Simulation summary

PBEsol predicts that Ni$_2$Nb$_3$ (#139) has an elastic constant C$_{33}$ of 294.0 GPa, an elastic constant C$_{44}$ of 63.98 GPa and a VRH Poisson's ratio of 0.377. PBEsol gives Pt$_4$Rh$_4$Ru (#139) an elastic constant C$_{33}$ of 451.6 GPa, an elastic constant C$_{44}$ of 164.9 GPa, a VRH Poisson's ratio of 0.296, an aggregate compressional wave velocity V$_P$ of 5.350 km/s, a v$_t$ (polycrystal) of 2.880 km/s and a θ$_D$ from the mean sound velocity of 395.8 K. PBEsol gives Sn$_3$IrCa (#107) an elastic constant C$_{33}$ of 112.9 GPa, an elastic constant C$_{44}$ of 7.59 GPa, a VRH Poisson's ratio of 0.408, an aggregate compressional wave velocity V$_P$ of 3.531 km/s, a v$_t$ (polycrystal) of 1.393 km/s and a θ$_D$ from the mean sound velocity of 161.3 K. optB88-vdW gives AlIn$_4$CuSe$_8$ (#111) an elastic constant C$_{33}$ of 45.49 GPa, an elastic constant C$_{44}$ of 22.95 GPa and a VRH Poisson's ratio of 0.288. PBEsol predicts that Ag3Cu2 (R-3m) has an elastic constant C$_{33}$ of 206.9 GPa, an elastic constant C$_{44}$ of 35.77 GPa, a VRH Poisson's ratio of 0.373, an aggregate compressional wave velocity V$_P$ of 4.210 km/s, a v$_t$ (polycrystal) of 1.893 km/s and a θ$_D$ from the mean sound velocity of 259.4 K. r2SCAN predicts that Hf3Pt2Ag3 (P-62m) has an elastic constant C$_{33}$ of 187.6 GPa, an elastic constant C$_{44}$ of 57.03 GPa, a VRH Poisson's ratio of 0.337, an aggregate compressional wave velocity V$_P$ of 3.891 km/s, a v$_t$ (polycrystal) of 1.928 km/s and a θ$_D$ from the mean sound velocity of 241.9 K. PBEsol predicts that Ti3NbCo2 (P4/mmm) has an elastic constant C$_{33}$ of 205.7 GPa, an elastic constant C$_{44}$ of 66.21 GPa, a VRH Poisson's ratio of 0.368, an aggregate compressional wave velocity V$_P$ of 5.905 km/s, a v$_t$ (polycrystal) of 2.696 km/s and a θ$_D$ from the mean sound velocity of 374.8 K. LDA gives Sn$_5$Te$_7$ (#164) an elastic constant C$_{33}$ of 46.17 GPa, an elastic constant C$_{44}$ of 9.23 GPa and a VRH Poisson's ratio of 0.400. PBEsol gives VW3B8 (P6/mmm) an elastic constant C$_{33}$ of 427.5 GPa, an elastic constant C$_{44}$ of 162.9 GPa, a highest Gamma-point phonon wavenumber of the calculated cell of 886.4 cm⁻¹, an alloy formation enthalpy from the P6/mmm parent compounds VB$_2$ and WB$_2$ of -1.394 meV per atom, a VRH Poisson's ratio of 0.283 and an aggregate compressional wave velocity V$_P$ of 7.017 km/s. PBEsol predicts that GaZnAu$_6$Ba$_2$ (#166) has an elastic constant C$_{33}$ of 90.01 GPa, an elastic constant C$_{44}$ of 16.98 GPa, a VRH Poisson's ratio of 0.379, an aggregate compressional wave velocity V$_P$ of 2.998 km/s, a v$_t$ (polycrystal) of 1.322 km/s and a θ$_D$ from the mean sound velocity of 154.8 K. PBEsol gives BiMg$_2$N (#166) an elastic constant C$_{33}$ of 131.1 GPa, an elastic constant C$_{44}$ of 13.91 GPa and a VRH Poisson's ratio of 0.285. PBEsol gives HgP$_2$ (#194) an elastic constant C$_{33}$ of 24.17 GPa, an elastic constant C$_{44}$ of 5.89 GPa and a VRH Poisson's ratio of 0.257. PBEsol gives SrMgZnGa2 (I-4m2) an elastic constant C$_{33}$ of 89.45 GPa, an elastic constant C$_{44}$ of 38.82 GPa and a VRH Poisson's ratio of 0.227. PBEsol predicts that Al$_4$N$_3$P (#156) has an elastic constant C$_{33}$ of 276.7 GPa, an elastic constant C$_{44}$ of 62.79 GPa, a VRH Poisson's ratio of 0.294, an empirically estimated Vickers hardness of 10.89 GPa, an aggregate compressional wave velocity V$_P$ of 9.065 km/s and a v$_t$ (polycrystal) of 4.896 km/s. PBEsol gives Cs4PtO4 (I4/m) an elastic constant C$_{33}$ of 43.32 GPa, an elastic constant C$_{44}$ of 3.58 GPa, a VRH Poisson's ratio of 0.352, an aggregate compressional wave velocity V$_P$ of 2.330 km/s, a v$_t$ (polycrystal) of 1.113 km/s and a θ$_D$ from the mean sound velocity of 129.9 K. PBEsol gives Al$_5$Co$_4$V (#123) an elastic constant C$_{33}$ of 260.8 GPa, an elastic constant C$_{44}$ of 151.3 GPa, a VRH Poisson's ratio of 0.239, an aggregate compressional wave velocity V$_P$ of 7.513 km/s, a v$_t$ (polycrystal) of 4.400 km/s and a θ$_D$ from the mean sound velocity of 638.2 K. PBEsol predicts that CuNiNb$_6$ (#139) has an elastic constant C$_{33}$ of 270.4 GPa, an elastic constant C$_{44}$ of 42.83 GPa, a VRH Poisson's ratio of 0.386, an aggregate compressional wave velocity V$_P$ of 5.268 km/s, a v$_t$ (polycrystal) of 2.270 km/s and a θ$_D$ from the mean sound velocity of 303.5 K. PBEsol gives Sc$_5$Te$_3$ (#193) an elastic constant C$_{33}$ of 154.6 GPa, an elastic constant C$_{44}$ of 24.18 GPa and a VRH Poisson's ratio of 0.317. PBEsol gives Ca4ZnAl (P4/mmm) an elastic constant C$_{33}$ of 33.37 GPa, an elastic constant C$_{44}$ of 22.04 GPa, a VRH Poisson's ratio of 0.240, an aggregate compressional wave velocity V$_P$ of 4.582 km/s, a v$_t$ (polycrystal) of 2.678 km/s and a θ$_D$ from the mean sound velocity of 286.4 K. r2SCAN predicts that Sn$_3$AgAu$_3$ (#148) has an elastic constant C$_{33}$ of 101.3 GPa, an elastic constant C$_{44}$ of 6.75 GPa, a VRH Poisson's ratio of 0.419, an aggregate compressional wave velocity V$_P$ of 2.751 km/s, a v$_t$ (polycrystal) of 1.029 km/s and a θ$_D$ from the mean sound velocity of 121.2 K. PBEsol gives NiRu$_2$Hf$_3$ (#123) an elastic constant C$_{33}$ of 271.6 GPa, an elastic constant C$_{44}$ of 73.97 GPa, a VRH Poisson's ratio of 0.322, an aggregate compressional wave velocity V$_P$ of 4.674 km/s, a v$_t$ (polycrystal) of 2.396 km/s and a θ$_D$ from the mean sound velocity of 315.8 K. PBEsol gives SnIn$_2$CdP$_4$ (#121) an elastic constant C$_{33}$ of 91.61 GPa, an elastic constant C$_{44}$ of 42.21 GPa, a highest Gamma-point phonon wavenumber of the calculated cell of 336.2 cm⁻¹, a VRH Poisson's ratio of 0.295, an aggregate compressional wave velocity V$_P$ of 4.727 km/s and a v$_t$ (polycrystal) of 2.549 km/s. PBEsol predicts that Nb$_4$Ta (#87) has an elastic constant C$_{33}$ of 272.0 GPa, an elastic constant C$_{44}$ of 28.86 GPa, a VRH Poisson's ratio of 0.400, an aggregate compressional wave velocity V$_P$ of 4.796 km/s, a v$_t$ (polycrystal) of 1.958 km/s and a θ$_D$ from the mean sound velocity of 254.0 K. Experiment gives Nb0.8Ta0.2 (alloy, Im-3m) a Debye temperature of 257 K (calorimetric, low-temperature specific heat). PBEsol predicts that TaPt4 (I4/m) has an elastic constant C$_{33}$ of 393.2 GPa, an elastic constant C$_{44}$ of 138.6 GPa, a VRH Poisson's ratio of 0.336, an aggregate compressional wave velocity V$_P$ of 4.540 km/s, a v$_t$ (polycrystal) of 2.258 km/s and a θ$_D$ from the mean sound velocity of 303.7 K.